Sc2GeSiO7 in Cm was studied in SevenNet-l3i5 (machine-learned potential), where its wavenumber of the lowest-lying optical phonon at the Brillouin zone centre (negative if imaginary) equals 89.67 1/cm.
Within PBE, Al4Cu2NiAg in Pmmm is found to have an average volume per atom of 13.9 A^3/atom.
Nb2SeS in P-6m2 was studied in MACE-MPA-0 (machine-learned potential) (remark: without LO-TO splitting), where its highest Γ-point phonon frequency equals 334 1/cm.
Within PBEsol, Cu2ZnSnO4 in P-3m1 (+1.5% biaxial strain in the (0001) plane) (remark: doubtful) is found to have a N(E) within ~0.2 eV of E_F of 0.459 states/eV per atom.
In the lab, Al (Fm-3m) shows a bulk modulus of 75.2 GPa. aluminium in Fm-3m was studied in PBE, where its bulk modulus B equals 79 GPa.
Within WC, Ag6YLu in R-3m is found to have a calculated bandgap of 0.00 eV.
MoW4N5 in Cm (ε_[100] = +2%, uniaxial) was studied in PBE, where its N(E) within ~0.2 eV of E_F equals 0.556 states/eV per atom, its strain-induced change in total energy equals 4.680 meV per atom and its σ (uniaxial, tension positive) equals 7.224 GPa.
SnWCoBaO6 in F-43m was studied in PBEsol, where its N(E) within ~0.2 eV of E_F equals 0.448 states/eV per atom, its spin polarisation in the vicinity of the Fermi level equals -99.82 % and its maximum atom-resolved spin moment equals 2.599 μ_B.
bismuth scandium oxide in R3c (ε_biax = -1.5% in the (0001) plane, all other strains zero) was studied in GW (G0W0@PBEsol), where its calculated bandgap equals 4.00 eV.
Within PET-OMAD-S (machine-learned potential), GeSc2SeTe3 in Imm2 is found to have an E_f of -0.90 eV atom⁻¹.
Within r²SCAN, Mg3HgS2Se2 in Cm is found to have a ρ of 4.093 g cm⁻³, a ⟨d_NN⟩ of 2.510 angstrom, a cell parameter a of 15.25 angstrom, a b-axis length of 4.160 angstrom, a cell length c of 7.178 angstrom and a β (conventional cell) of 118.0 degrees.
magnesium tin nitride in P3m1 (ε_biax = -0.8% in the (11-20) plane) was studied in MACE-MPA-0 (machine-learned potential), where its average volume per atom equals 14.4 A^3/atom.
As measured, Co (Fm-3m) has a saturation moment per atom of 1.7 μB (fcc, approximate value). Within PBE, cobalt metal in Fm-3m is found to have a magnetic moment per atom of 1.62 Bohr magnetons per atom.
Within PBE, PtMnAs in F-43m (FM) is found to have a N(E) within ~0.4 eV of E_F of 0.302 states/eV per atom, a spin polarisation in the vicinity of the Fermi level of 79.53 % and a maximum atom-resolved spin moment of 3.705 μ_B.
CuAu7 in C2/m was studied in MACE-MPA-0 (machine-learned potential), where its average volume per atom equals 17.5 A^3/atom.
In the lab, unstrained Na2In2GeS6 (Cc) shows a band gap of 3.17 eV (powder, 298 K, UV-vis diffuse reflectance). Within HSE06@PBE, Na2In2GeS6 in Cc (+0.75% uniaxial strain along [100]) is found to have a calculated smallest direct gap of 3.230 eV.
Within r²SCAN, Al2Ga2In3As7 in R3m (ε_biax = -0.5% in the (0001) plane) is found to have a calculated smallest direct gap of 0.529 eV.
Within PBE, BiPtRhLi in F-43m (pressure: 9 GPa) (remark: doubtful: the average over energy may be far from the value at the Fermi level itself, and can even change the other way) is found to have a N(E) within ~0.2 eV of E_F of 0.889 states/eV per atom.
Within PBEsol, manganese aluminum in Pm-3m is found to have a magnetic moment per atom of 0.92 Bohr magnetons per atom.
GeSi2N4 in P21/m was studied in PBEsol, where its cell parameter a equals 7.742 angstrom, its b-axis length equals 2.965 angstrom, its cell length c equals 7.772 angstrom, its ρ equals 3.959 g cm⁻³, its ⟨d_NN⟩ equals 1.749 angstrom and its β (conventional cell) equals 119.6 degrees.
ReWSe4 in P-6m2 was studied in LDA, where its N(E) within ~0.2 eV of E_F equals 0.576 states/eV per atom and its maximum atom-resolved spin moment equals 0.000 μ_B.
Within HSE06, GeTiO4 in P-3m1 (P-3m1 order with 25% unlike pairs) (remark: doubtful: it includes the strain energy of another functional's geometry) is found to have a relative energy E_rel (reference: P-6m2 ordering) of 41.35 meV per atom.
Within PBE+U, FeZnF5 in P-1 is found to have a maximum atom-resolved spin moment of 4.430 μ_B.
HfTaS2Se2 in P3m1 (lattice parameters set to TaMoS2Se2 values) was studied in PBE+D3(BJ), where its N(E) within ~0.2 eV of E_F equals 0.554 states/eV per atom.